DFT results

rhombohedral La2PdCuO6 (R-3, No. 148), under biaxial strain of +3% in the (0001) plane / WC / DOS within ~0.2 eV of EF 0.539 states/eV per atom
monoclinic LiAlSiGeO6 (P2, No. 3), under biaxial strain of +0.5% in the (010) plane / PBE0 / theoretical band gap 7.01 eV
orthorhombic BaCu3O4 (Cmmm, No. 65) / r2SCAN meta-GGA / first-shell Cu bond distance (max.) 1.941 Å
rhombohedral niobium(IV) sulfide (R-3m, No. 166), [1-100] axis strained uniaxially by +1.5% / r²SCAN+D3(BJ) / mean ε_trans -0.314 %
chalcopyrite silver selenogallate (I-42d, No. 122), shear strain of +3.38% between the [001] and [110] directions / rSCAN / onset energy of strong light absorption (abs. coeff. 10/μm) 2.225 eV / reflectivity R(λ = 589 nm) 27.82 % / n(589 nm) 3.184 / optical constant k at λ = 589 nm 0.372 / n(193 nm) 2.198 / optical constant k at λ = 193 nm 1.868; vs lab value: unstrained AgGaSe2 (chalcopyrite, I-42d): refractive index = 2.8
orthorhombic Co2Pt (Cmcm, No. 63), [100] axis strained uniaxially by -1.2% / r²SCAN+rVV10 / magnetic moment per atom 1.39 μB per atom
orthorhombic InAl2B2BiSb4 (Imm2, No. 44), shear strain of +1.5% between the [001] and [100] directions / PET-MAD-S 1.6 (machine-learned potential) / elastic strain energy 0.836 meV per atom / shear stress 0.701 GPa
tetragonal VMnPd6 (P4/mmm, No. 123), pressure: 10 GPa / DFT (PBEsol) / average volume per atom 13.6 Å³ per atom
LaY2Al3O9 (Cm) / HSE06 hybrid DFT / Al-site bond length averaged over the 6 nearest neighbours 2.178 Å
orthorhombic Ca3SiO (Imma, No. 74), [100] axis strained uniaxially by +1% / HSEsol / theoretical band gap 0.52 eV; vs lab value: unstrained Ca3SiO (Imma): band gap = 0.87 eV (powder, diffuse reflectance)
rhombohedral RaNiCl6 (R-3m, No. 166) / r²SCANh / theoretical direct band gap 0.951 eV
monoclinic InGa5P2As4 (Pm, No. 6), under biaxial strain of +2.4% in the (001) plane / r2SCAN meta-GGA / theoretical band gap 0.68 eV
orthorhombic IrMoO5 (Pmma, No. 51) / rMS-RPBEl (remark: doubtful: it includes the strain energy of another functional's geometry) / formation energy from the elements -1.03 eV atom⁻¹
rhombohedral LuSc3O6 (R-3, No. 148) / r2SCAN meta-GGA / me* 1.36 m_e
monoclinic copper germanium sulphide, under biaxial strain of -2% in the (100) plane / SevenNet-0 (machine-learned potential) / average volume per atom 18.4 Å³ per atom
tetragonal ScSe4 (P4/mcc, No. 124) / HSE06 hybrid DFT (remark: doubtful: it includes the strain energy of another functional's geometry) / formation energy from the elements -0.82 eV atom⁻¹
tetragonal Ag2AlH5 (P4/mmm, No. 123), at the lattice parameters of Na2AlH5 / HSE06 hybrid DFT / theoretical band gap 0.86 eV
hexagonal V2CS (P6_3/mmc, No. 194) / PET-MAD-S 1.6 (machine-learned potential) / B0 179 GPa
CaMg5GaSn (C2/c) / OFR2 / average volume per atom 23.7 Å³ per atom
Xe (Im-3m) / GLLB-SC (remark: doubtful) / reciprocal of the direction-averaged inverse hole effective mass 2.292 m_e
monoclinic dibismuth tritelluride (C2, No. 5) / HSE06+D3 / me* 0.12 m_e; vs lab value: Bi2Te3 (tetradymite, R-3m): electron mass = 0.58 m_e (density-of-states)
tetragonal KNi2Se2 (I4/mmm, No. 139), at the lattice parameters of KNi2S2 / SevenNet-l3i5 (machine-learned potential) / B0 44 GPa
PdBr2 (Pa-3) / DFT (PBEsol) / volumetric mass density 6.792 g cm⁻³ / mean nearest-neighbour distance 2.610 Å / length of lattice vector a 6.385 Å / Br-site bond length averaged over the 3 nearest neighbours 2.610 Å; vs lab value: PdBr2 (amorphous): density = 5.173 g/cm³ (288 K)
CaCd (Fd-3m) / TPSS (remark: doubtful: it includes the strain energy of another functional's geometry) / formation energy from the elements -0.21 eV atom⁻¹